{"formula": "zinc-blende BeTe", "xc": "HSE06, with r2SCAN's spin-orbit correction", "calculated band gap energy E_g of the photodiode material [eV]": 2.38}
{"formula": "phase III KNO3", "experimental value": "KNO3 (niter, Pnma): formation enthalpy = -117.76 kcal/mol (298 K)", "xc": "rev-vdW-DF2", "E_form [eV atom⁻¹]": -1.10}
{"formula": "CaPtZn2", "sg": "Cmcm", "case": "spin-orbit: if heavy", "xc": "the bands' velocities (r2SCAN, with PBEsol's spin-orbit correction)", "ħω_p (r²SCAN) [eV]": 4.32}
{"formula": "LiCd2InTe4", "sg": "I-42m", "xc": "AMSET without the carriers' screening of phonons (r2SCAN's bands fitted to HSE06's, with spin-orbit coupling)", "AMSET-calculated hole mobility μ_h at 600 K [cm²/Vs]": 21, "AMSET power factor S²σ at optimal hole doping at 600 K [μW/(cm K²)]": 10.7, "Seebeck coefficient calculated with AMSET at 600 K and a hole concentration of 10¹⁹ cm⁻³ [μV/K]": 381, "dimensionless figure of merit at 600 K, optimized over hole concentration, for an assumed phonon thermal conductivity": 0.46, "hole mobility μ_h at 600 K along the second-highest-mobility axis (AMSET) [cm²/Vs]": 20, "polar optical phonon scattering rate of holes in the pure crystal at 600 K [per ps]": 133.3}
{"formula": "BaZr4Te8", "sg": "R-3m", "xc": "PBEsol", "phonon-limited resistivity along the most conductive direction at room temperature [uOhm cm]": 81.88, "electrical resistivity anisotropy ratio (max/min)": 19.90, "Ziman resistivity ρ_e-ph at T = 77 K [uOhm cm]": 26.07, "relative temperature coefficient of the electron-phonon resistivity, d(ln ρ)/dT, at room temperature [% per K]": 0.343, "Drude relaxation time at room temperature [fs]": 5.5, "PBEsol plasma energy [eV]": 2.73}
{"formula": "Ti3Zn2O", "sg": "P4_132", "xc": "r2SCAN", "mass density [g/cm^3]": 6.11, "signed distance to the hull of all other phases (positive above) [meV per atom]": -7, "crystal binding energy relative to isolated atoms [eV atom⁻¹]": 4.45, "DOS at E_F [per eV per atom]": 0.64}
{"formula": "MgTa2O6", "sg": "P4_2/mnm", "experimental value": "band gap = 4.28 eV (absorption edge in optical transmission)", "xc": "HSEsol", "calculated energy band gap [eV]": 4.45}
{"formula": "Ca3AgO4", "sg": "Pm-3m", "xc": "Meep, on r2SCAN", "dense-line contrast of the mask [%]": 100, "mask's best-focus shift between two pitches [nm]": 15.4}
{"formula": "LiGaS2", "sg": "Pna2_1", "case": "gap: G0W0, wavelength: 589, thickness: 500", "experimental value": "band gap = 4.15 eV", "xc": "G0W0@r2SCAN", "calculated E_g (G0W0, target gap for shifting the spectrum) [eV]": 4.90}
{"formula": "Cu2Al2TeSe3", "sg": "C2", "xc": "derived from AMSET without the carriers' screening of phonons (r2SCAN's bands fitted to HSE06's, with spin-orbit coupling), and from the phonons' Boltzmann equation (r2SCAN)", "p-type zT_max at 600 K with κ_lat extrapolated from 300 K": 0.279}
{"formula": "AgZnGaTe3", "sg": "I-42d", "case": "temperature: 300", "xc": "Boltzmann equation in r2SCAN+rVV10", "mean phonon thermal conductivity κ_ph at room temperature calculated using r2SCAN with van der Waals corrections [W/(m K)]": 2.49, "r2SCAN BTE phonon thermal conductivity κ_ph in the direction of poorest heat conduction at room temperature [W/(m K)]": 2.07, "lattice thermal conductivity anisotropy ratio κ_max/κ_min at room temperature (BTE, r2SCAN)": 1.31, "average frequency-normalised phonon linewidth at room temperature (Boltzmann transport, r2SCAN) [%]": 2.19}
{"formula": "Li2Sr2Mg15", "sg": "R-3m", "xc": "r2SCAN, from the optical spectrum", "intraband plasma energy ħω_p [eV]": 4.20}
{"formula": "Bi3NbO8", "sg": "Pc", "xc": "HSE06", "calculated direct band gap [eV]": 2.54, "calculated E_g^SOC [eV]": 2.23}
{"formula": "ScNb2O6", "sg": "P4_2/mnm", "xc": "r2SCAN+rVV10", "E_form [eV atom⁻¹]": -3.18}
{"formula": "MgCo2O4", "sg": "Fd-3m", "xc": "r2SCAN+U", "κ_L along a at room temperature (BTE, r2SCAN+U) [W/(m K)]": 68.74, "lattice contribution to the thermal conductivity along b at room temperature (Peierls–Boltzmann equation, r2SCAN with a Hubbard U correction) [W/(m K)]": 68.74, "κ_L along c at room temperature (r2SCAN+U, phonon BTE) [W/(m K)]": 68.74, "lattice thermal conductivity along the most conductive direction at room temperature (BTE, r2SCAN+U) [W/(m K)]": 68.74, "mean free path at which the normalized cumulative κ_ph reaches 0.5 at room temperature in r²SCAN+U BTE calculations [nm]": 217.3, "r2SCAN+U BTE mean phonon thermal conductivity at room temperature neglecting phonon-isotope scattering [W/(m K)]": 69.62}
{"formula": "BaBi2O6", "sg": "P-31m", "experimental value": "optical gap = 1.93 eV (diffuse reflectance), band gap = 2.6 eV (powder, 295 K, diffuse reflectance)", "xc": "QSGW with the vertex", "fundamental gap from vertex-corrected quasiparticle self-consistent GW [eV]": 3.92, "lowest direct QP bandgap (QSGW incl. vertex correction) [eV]": 3.95}
{"formula": "LiLa2NbO6", "sg": "P21/c", "xc": "r2SCAN+U", "volume per atom [Å³/atom]": 12.9}
{"formula": "(211) Fe13Ge3 surface", "sg": "Pm-3m", "xc": "r2SCAN", "E_surf [J/m2]": 2.08}
{"formula": "La3CS2", "sg": "C2/m", "xc": "r2SCAN", "frequency of the softest optical mode at the Brillouin-zone center [cm^-1]": 86, "maximum phonon frequency ω_max at the Gamma point (no NAC) [cm^-1]": 354}
{"formula": "Ti2NbBi", "sg": "P4/mmm", "xc": "PBEsol", "phonon-limited resistivity along the most conductive direction at room temperature [uOhm cm]": 21.32, "electrical resistivity anisotropy ratio (max/min)": 1.66, "Ziman resistivity ρ_e-ph at T = 77 K [uOhm cm]": 3.65, "relative temperature coefficient of the electron-phonon resistivity, d(ln ρ)/dT, at room temperature [% per K]": 0.375, "Drude relaxation time at room temperature [fs]": 11.3, "PBEsol plasma energy [eV]": 3.86}
{"formula": "VPt3", "sg": "Pm-3m", "case": "(221) surface", "xc": "r2SCAN", "E_surf [J/m2]": 2.17}
{"formula": "tetragonal BaO2", "sg": "I4/mmm", "xc": "a photodiode's simulation (drift-diffusion, with HSE06's gap and AMSET on r2SCAN's bands)", "photodetector bandwidth [GHz]": 1.26, "product of 3 dB bandwidth and QE [GHz]": 1.26, "photodiode saturation current density [A/cm²]": 149.5, "quantum efficiency η at λ = 193 nm [%]": 100}
{"formula": "KYSiS4", "sg": "P21", "xc": "HSE06", "calculated direct band gap [eV]": 3.92, "calculated E_g^SOC [eV]": 3.87}
{"formula": "Cs2Re2S5", "sg": "R-3c", "xc": "r2SCAN+rVV10", "compression modulus [GPa]": 27}